Simulation summary

When AgZn2InTe4 [#82] is calculated with r2SCAN+rVV10, the volume is 31 Å³/atom. We ran DFT-r2SCAN on HfSi3 [#139] and found that its volume is 15 Å³/atom. We ran r2SCAN+rVV10 on Rb2TiNbSe4 [#156] and found that its volume is 24 Å³/atom. When Ba2AgTaO5 [I4/mmm] is calculated with DFT-r2SCAN, the volume is 17 Å³/atom. We ran DFT-r2SCAN on CuHfVO5 [#14] and found that its volume is 13 Å³/atom. We ran DFT-r2SCAN on ScTi7Fe8 [#221] and found that its volume is 13 Å³/atom. When Cs2SrSi4 [R3] is calculated with DFT-r2SCAN, the volume is 34 Å³/atom. When Ag3GaSnO5 [I4mm] is calculated with r2SCAN+rVV10, the volume is 14 Å³/atom. We ran r2SCAN+rVV10 on Cu2CoSe3 [#139] and found that its volume is 18 Å³/atom. We ran r2SCAN+rVV10 on Mg2Sc2Se5 [#2] and found that its volume is 22 Å³/atom. We ran r2SCAN+rVV10 on NiPtS2 [#47] and found that its volume is 17 Å³/atom. We ran DFT-r2SCAN on InB [P-1] and found that its volume is 18 Å³/atom. We ran DFT-r2SCAN on Ba3Ca2(BO3)3Cl [#20] and found that its volume is 16 Å³/atom. We ran r2SCAN+rVV10 on Fe2SBr2 [Cmc21] and found that its volume is 21 Å³/atom. When Sr2InGaO5 [#62] is calculated with DFT-r2SCAN, the volume is 15 Å³/atom. When carbon tetrafluoride (CF4) [#217] is calculated with optB86b-vdW, the volume is 14 Å³/atom. When CF4 (C2/c) is measured, the volume is 13.28 Å³/atom (diffraction). We ran r2SCAN+U on BaYNiO4 [#11] and found that its volume is 13 Å³/atom. We ran DFT-r2SCAN on Mn3GeB [#221] and found that its volume is 14 Å³/atom. We ran r2SCAN+rVV10 on ZnSnS [#25] and found that its volume is 22 Å³/atom. When Sr2YF7 [#8] is calculated with DFT-r2SCAN, the volume is 14 Å³/atom. When B4 magnesium selenide is calculated with r2SCAN+rVV10, the volume is 26 Å³/atom. When CaCoGe [#129] is calculated with DFT-r2SCAN, the volume is 19 Å³/atom. We ran r2SCAN+U on Ca2NiMoO6 [P4/mmm] and found that its volume is 12 Å³/atom. When Ho4Ga2AlSi2 [C2/m] is calculated with DFT-r2SCAN, the volume is 21 Å³/atom.